Simulation summary

NbN in Fm-3m, cubic was studied in DFT-PBE (remark: doubtful), where its N(E) within ~0.2 eV of EF equals 0.455 states/eV per atom.

MoAl3 in I4/mmm, tetragonal was studied in RPBE+SOC, where its N(E) within ~0.2 eV of EF equals 0.780 states/eV per atom and its mean magnitude of the group velocity on the Fermi surface equals 3.026 10⁵ m/s.

rocksalt ZrN (uniaxial [001] strain of -2.4%, laterally clamped) was studied in rSCAN, where its N(E) within ~0.2 eV of EF equals 0.307 states/eV per atom, its mean magnitude of the group velocity on the Fermi surface equals 10.72 10⁵ m/s, its strain-induced change in total energy equals 13.38 meV atom⁻¹ and its uniaxial stress (+ tensile, − compressive) equals -15.20 GPa.

Within LAK, BaAgNiP2 in I-4m2, tetragonal is found to have a N(E) within ~0.2 eV of EF of 0.601 states/eV per atom.

Within DFT (LDA), WPtSi in Cmcm, orthorhombic is found to have a N(E) within ~0.2 eV of EF of 0.610 states/eV per atom.

Within DFT-PBEsol, δ-WN ((0001)-plane biaxial strain: -1%) is found to have a N(E) within ~0.2 eV of EF of 0.490 states/eV per atom, a mean magnitude of the group velocity on the Fermi surface of 7.412 10⁵ m/s, a strain-induced change in total energy of 4.629 meV atom⁻¹ and an average in-plane stress (tensile positive) of -7.481 GPa.

Within DFT (LDA), PbReS2Se2 in P3m1, trigonal is found to have a N(E) within ~0.2 eV of EF of 0.784 states/eV per atom.

PdCo3 in P-6m2, hexagonal was studied in DFT-PBEsol, where its N(E) within ~0.2 eV of EF equals 0.977 states/eV per atom, its mean magnitude of the group velocity on the Fermi surface equals 3.043 10⁵ m/s, its spin polarization near EF equals -68.15 % and its largest single-site spin moment (m_max) equals 1.838 Bohr magnetons.

Within optB86b-vdW, Ti3Co3GeSi2 in P-62m (+0.8% biaxial strain in the (0001) plane) is found to have a N(E) within ~0.2 eV of EF of 0.827 states/eV per atom.

Experimentally, PdCo (alloy, Fm-3m) has an ordered moment of 2 μB (for Co, neutron diffuse scattering). Within DFT-PBEsol, PdCo in P-6m2, hexagonal is found to have a N(E) within ~0.2 eV of EF of 1.076 states/eV per atom, a mean magnitude of the group velocity on the Fermi surface of 3.192 10⁵ m/s, a spin polarization near EF of -74.62 % and a largest single-site spin moment (m_max) of 1.951 Bohr magnetons.

Within DFT-PBE, ordered MnHg0.5Cd0.5 in Fm-3m, cubic (uniaxial [111] strain of +2.4%, laterally clamped) is found to have a N(E) within ~0.2 eV of EF of 0.586 states/eV per atom, a mean magnitude of the group velocity on the Fermi surface of 4.166 10⁵ m/s, a largest single-site spin moment (m_max) of 3.806 Bohr magnetons and a uniaxial stress (+ tensile, − compressive) of 3.379 GPa.

Within DFT (LDA), WOTe in P-6m2, hexagonal (at the lattice parameters of WOSe) is found to have a N(E) within ~0.2 eV of EF of 0.386 states/eV per atom.

Within revTPSS, MoPtS4 in P-6m2, hexagonal is found to have a N(E) within ~0.2 eV of EF of 0.517 states/eV per atom.

Within DFT-PBE, anti-CdI2-type Ti2O is found to have a N(E) within ~0.2 eV of EF of 0.366 states/eV per atom and a mean magnitude of the group velocity on the Fermi surface of 3.659 10⁵ m/s.

WPtS4 in P-6m2 (+1% biaxial strain in the (0001) plane) was studied in PBE+D3(BJ), where its N(E) within ~0.2 eV of EF equals 0.497 states/eV per atom, its strain-induced change in total energy equals 1.925 meV atom⁻¹ and its average in-plane stress (tensile positive) equals 1.862 GPa.

Within SCAN, CuSnS2 in P4mm, tetragonal is found to have a N(E) within ~0.2 eV of EF of 0.341 states/eV per atom and a mean magnitude of the group velocity on the Fermi surface of 6.111 10⁵ m/s.